DFT results

PBE+D3(BJ) run on In2AsP (P-4m2, No. 115) finished: formation energy from the elements = -0.17 eV per atom
LDA run on TiNbB4 (P6/mmm, No. 191) finished: formation energy from the elements = -0.99 eV per atom
vdW-DF-cx run on KTaO3 (Cmcm, No. 63) (remark: doubtful: it includes the strain energy of another functional's geometry) finished: formation energy from the elements = -2.54 eV per atom; vs experiment: KTaO3 (perovskite, Pm-3m): formation enthalpy = -1408 kJ/mol (powder, calorimetry)
PBE run on HfTiGe2Si2 (F222, No. 22) finished: formation energy from the elements = -0.44 eV per atom
PBEsol run on Ga4AlAs5 (I-4, No. 82) (remark: doubtful: it includes the strain energy of another functional's geometry) finished: formation energy from the elements = -0.33 eV per atom
PBE run on D019 MoRh3 (P6_3/mmc, No. 194) finished: formation energy from the elements = -0.26 eV per atom
PET-MAD-S 1.6 (machine-learned potential) run on HfSeTe, isolated sheet finished: formation energy from the elements = -1.25 eV per atom
MS2 run on HfSi (Cmmm), started as Cmmm (remark: doubtful: it includes the strain energy of another functional's geometry) finished: formation energy from the elements = -0.38 eV per atom; vs experiment: HfSi (Pnma): formation enthalpy = -0.737 eV/atom (298 K, listed as formation energy)
revPBE run on Ga5AlPAs5 (P3m1, No. 156) (remark: doubtful: it includes the strain energy of another functional's geometry) finished: formation energy from the elements = -0.38 eV per atom
LDA run on PbSiAs2 (P3m1) finished: formation energy from the elements = 0.26 eV per atom
RPBE run on LiNbO3-type MgSiO3 finished: formation energy from the elements = -2.33 eV per atom; vs experiment: MgSiO3 (I): formation enthalpy = -1548.9 kJ/mol, or -3.2107 eV/atom (298.15 K, HF solution calorimetry)
rev-vdW-DF2 run on VTiSSe3 (P3m1, No. 156) finished: formation energy from the elements = -0.99 eV per atom
PBE run on FeZn5Te6 (P3m1, No. 156) finished: formation energy from the elements = -0.32 eV per atom
revTPSS run on B2 AlRu (Pm-3m) finished: formation energy from the elements = -0.65 eV per atom; vs experiment: formation enthalpy = -124.1 kJ/mol (powder, direct synthesis calorimetry)
PBE run on Cd3SSe2 (Immm, No. 71) finished: formation energy from the elements = -0.49 eV per atom
LDA run on Sr2AlNbO6 (P4/mmm, No. 123) finished: formation energy from the elements = -3.41 eV per atom
PBE+U run on Co2Sb2O7 (Fd-3m, No. 227) finished: formation energy from the elements = -1.58 eV per atom
r2SCAN+D4 run on AuGa3 (P6_3/mmc, No. 194) (remark: doubtful: it includes the strain energy of another functional's geometry) finished: formation energy from the elements = 0.08 eV per atom
rSCAN run on TaNbC2 (P-6m2, No. 187) (remark: doubtful: it includes the strain energy of another functional's geometry) finished: formation energy from the elements = -0.58 eV per atom
PBEsol run on Cu2AlGaO4 (P-31m, No. 162) finished: formation energy from the elements = -1.78 eV per atom
r2SCAN run on In4NPAs2 (R3m, No. 160) finished: formation energy from the elements = -0.14 eV per atom
PBE run on CoSi2 (Cmce, No. 64) finished: formation energy from the elements = -0.41 eV per atom; vs experiment: CoSi2 (Fm-3m): formation enthalpy = -24.6 kcal/mol (298 K)
PBEsol run on InAuO (Cmme, No. 67) (remark: doubtful: it includes the strain energy of another functional's geometry) finished: formation energy from the elements = -0.24 eV per atom
SCAN run on Sr2Ru2N3F3 (Fmm2, No. 42) (remark: doubtful: it includes the strain energy of another functional's geometry) finished: formation energy from the elements = -1.45 eV per atom
PBE run on Nd2Co12P7 (P-6, No. 174) finished: formation energy from the elements = -0.76 eV per atom
r2SCAN run on Zn2SSe (R3m, No. 160) finished: formation energy from the elements = -0.90 eV per atom
PBE run on GaScInN3 (Imm2) finished: formation energy from the elements = -0.50 eV per atom
rev-vdW-DF2 run on SnAs2Se4, isolated sheet finished: formation energy from the elements = -0.16 eV per atom
PBE+U run on Gd2AuAl6Si4 (R-3m, No. 166) finished: formation energy from the elements = -0.39 eV per atom
PBEsol run on MoW2GeSi5 (Cm, No. 8) finished: formation energy from the elements = -0.42 eV per atom
MACE-MPA-0 (machine-learned potential) run on Rb2OsBr6 (Fm-3m) finished: formation energy from the elements = -1.08 eV per atom
PET-OMAD-S (machine-learned potential) run on TiTaSiGe (Pmm2) finished: formation energy from the elements = -0.42 eV per atom